Calculated properties

formula  symmetry  system  experiment  theory  remark  result
monoclinic Hf3PtS4Te4  P2/m  ε_biax = +1% in the (100) plane  -  r2SCAN+D3(BJ)  -  average DOS within approximately ±0.4 eV of the Fermi level 0.247 states/eV per atom; elastic strain energy 1.826 meV/atom; average in-plane stress (tensile positive) 1.124 GPa
rhombohedral Al3Ga4N7  R3m  -  -  PBEsol  -  electron effective mass 0.34 m_e
A15 V3Au  Pm-3n  -  V3Au (Pm-3m): volume 15.57 Å³/atom (diffraction)  CHGNet 0.3.0 (machine-learned potential)  -  volume 14.5 Å3/atom
cubic CrMn2Pt  Fm-3m  -  -  r²SCAN  doubtful  ν (Hill average) 0.335
Ag3AsS4  Pmn21  -  a = 7.801, b = 6.973, c = 6.567 Å (diffraction, on the paper's own axes)  HSE06  -  lattice constant a 7.910 Å; lattice parameter b 6.990 Å; lattice constant c 6.656 Å; mass density 4.754 g/cm3; mean NN distance 2.319 Å; minimum distance from Ag to its nearest neighbors 2.540 Å
orthorhombic Co2Hf2Zn  Immm  -  -  SevenNet-l3i5 (machine-learned potential)  -  lowest Γ-point phonon frequency excluding acoustic modes (imaginary reported as negative) 90.79 cm-1
zinc-blende cadmium sulphide  -  -  CdS (P63mc): electron mass 0.2 m_e (at Γ)  LDA (VWN)  -  electron effective mass 0.09 m_e
B2 AlIr  -  ε_biax = +1.5% in the (111) plane  -  SCAN+rVV10  -  elastic strain energy 11.12 meV/atom; average in-plane stress (tensile positive) 8.132 GPa
tetragonal In2NZr6  P4/mmm  +1% uniaxial deformation along [110]  -  r²SCAN  -  mean ε_trans -0.374 %
rhombohedral Gd6O12Ta  R-3  -  -  SevenNet-l3i5 (machine-learned potential)  -  volume 14.4 Å3/atom
hexagonal N2NbZr  P-6m2  using the HfZrN2 cell parameters  -  r²SCAN  doubtful  average vF 4.030 10⁵ m/s
In3Al2B3P8  P222  -  -  MS2  -  calculated Eg^dir 0.928 eV
trigonal AgAl6Co2Cu  P3m1  at p = 12 GPa  -  PBEsol+DMFT  -  calculated energy gap 0.00 eV
monoclinic GePdPtSi  Pm  +1% uniaxial deformation along [001]  -  r²SCAN  -  average DOS within approximately ±0.2 eV of the Fermi level 0.253 states/eV per atom; elastic strain energy 0.749 meV/atom; uniaxial tensile stress (negative in compression) 1.416 GPa
niobium metal  -  -1% uniaxial deformation along [001]  -  PBEsol  -  average DOS within approximately ±0.2 eV of the Fermi level 1.525 states/eV per atom; average vF 5.604 10⁵ m/s; elastic strain energy 0.758 meV/atom; uniaxial tensile stress (negative in compression) -1.490 GPa
monoclinic Cd2PSb3Sn2  C2  ε_biax = -2.4% in the (001) plane  -  HSE06  -  calculated Eg^dir 0.302 eV